Calculated properties

According to r²SCAN+rVV10, HfCa2S4 (Cmmm) has a cell volume per atom of 24.5 Å^3/atom.
When Ti3Ir (Pm-3n) is measured, the volume is 15.64 Å³/atom (diffraction). At the DFT-r2SCAN level, A15 Ti3Ir (Pm-3n) shows a cell volume per atom of 15.7 Å^3/atom.
In the lab, BaCO3 (Pnma) shows a volume of 15.23 Å³/atom (diffraction). According to DFT-r2SCAN, BaCO3 (R3m) has a cell volume per atom of 15.0 Å^3/atom.
At the r²SCAN+D4 level, ordered LiI0.4Br0.6 (I4/mmm) shows a cell volume per atom of 23.2 Å^3/atom.
According to DFT-r2SCAN, Ga2NiMg (Cmcm) has a cell volume per atom of 15.2 Å^3/atom.
At the DFT-r2SCAN level, TaCsF6 (Ia-3) shows a cell volume per atom of 20.4 Å^3/atom.
According to DFT-PBEsol, Pt2TiMg (Fm-3m) has a cell volume per atom of 15.4 Å^3/atom.
According to DFT-r2SCAN, HgSr2Ba2 (I4/mmm) has a cell volume per atom of 50.1 Å^3/atom.
At the DFT-r2SCAN level, TaNb2 (I4/mmm) shows a cell volume per atom of 18.0 Å^3/atom.
According to DFT-r2SCAN, Hf3HgB4 (P-6m2) has a cell volume per atom of 12.7 Å^3/atom.
According to r²SCAN+rVV10, C15 Bi2K has a cell volume per atom of 35.2 Å^3/atom.
According to DFT-r2SCAN, SI2 (P42nm) has a cell volume per atom of 39.1 Å^3/atom.
According to vdW-DF-cx, PtTmOS2Cl (P-3m1) has a cell volume per atom of 18.5 Å^3/atom.
According to DFT-r2SCAN, Li2ZnMo2N4 (R-3m) has a cell volume per atom of 9.9 Å^3/atom.
Experimentally, GaNb3 (Pm-3n) has a volume of 17.21 Å³/atom (diffraction). According to DFT-r2SCAN, A15 GaNb3 (Pm-3n) has a cell volume per atom of 17.2 Å^3/atom.
According to r²SCAN+rVV10, HgGe (R-3m) has a cell volume per atom of 28.5 Å^3/atom.
Experimentally, PbTiO3 (P4mm) has a volume of 12.63 Å³/atom (diffraction). At the DFT-r2SCAN level, PbTiO3 (R3m) shows a cell volume per atom of 12.5 Å^3/atom.
At the r²SCAN+rVV10 level, InHf3N (Cmcm) shows a cell volume per atom of 17.5 Å^3/atom.
At the DFT-r2SCAN level, OsRuTi2 (Fm-3m) shows a cell volume per atom of 14.5 Å^3/atom.
According to DFT-r2SCAN, CoSrNaH6 (F-43m) has a cell volume per atom of 10.5 Å^3/atom.
When Cu2HgGeS4 (I-42m) is measured, the volume is 19.84 Å³/atom (diffraction). According to DFT-r2SCAN, stannite Cu2HgGeS4 (I-42m) has a cell volume per atom of 19.9 Å^3/atom.
At the DFT-r2SCAN level, Ga2Zn2Ca (I4/mmm) shows a cell volume per atom of 18.8 Å^3/atom.
According to r²SCAN+rVV10, Ag2Na2I (R-3m) has a cell volume per atom of 27.1 Å^3/atom.
As measured, Pt3Ti (P-3m1) has a volume of 14.61 Å³/atom (diffraction). At the DFT-r2SCAN level, Pt3Ti (I4/mmm) shows a cell volume per atom of 15.2 Å^3/atom.